First-principles data

| Compound | Space group | System | Theory | Volume [Å³/atom] | measured |
|---|---|---|---|---|---|
| PtPdTe2Se2 | Pm | +2.4% uniaxial strain along [010] | MACE-MPA-0 (machine-learned potential) | 24 | - |
| fluorite-type MgF2 | - | P = 16 GPa | PBE | 9 | MgF2 (P42/mnm) at ambient pressure: volume = 10.88 Å³/atom (diffraction) |
| ordered Ga0.5Al0.5Sb | P3m1, no. 156 | under biaxial strain of -1.5% in the (10-10) plane | PBEsol | 28 | - |
| FeB-type TiSi | - | - | PBEsol | 15 | - |
| Ag2PbSnTe4 | I-4, no. 82 | - | PBEsol | 36 | - |
| CaAuAs | P63/mmc, no. 194 | under biaxial strain of +1% in the (10-10) plane | PBEsol | 22 | - |
| V3Sb7 | Im-3m, no. 229 | - | LDA | 21 | - |
| Hg6SSe5 | Cm, no. 8 | - | optB88-vdW | 31 | - |
| wurtzite GaSb | P63mc, no. 186 | - | PBEsol | 29 | - |
| In2Al3P4As | R3m | - | PET-MAD-S 1.6 (machine-learned potential) | 23 | - |
| CuInO3 | R3m, no. 160 | -0.8% axial strain in the [0001] direction | SevenNet-l3i5 (machine-learned potential) | 12 | - |
| InGe2SbTe5 | P3m1, no. 156 | - | rev-vdW-DF2 | 30 | - |
| Cs2SiSe4 | C2/m, no. 12 | - | PBEsol | 35 | volume = 35.12 Å³/atom (298 K, diffraction) |
| rocksalt SnSb | - | under biaxial strain of +2.4% in the (001) plane | PBEsol | 29 | unstrained SnSb (Fm-3m): volume = 28.79 Å³/atom (diffraction) |
| YHfCoNi | Pmc21 | - | PET-MAD-S 1.6 (machine-learned potential) | 18 | - |
| Heusler Rh2CuSn | - | - | r2SCAN | 15 | volume = 14.51 Å³/atom (diffraction) |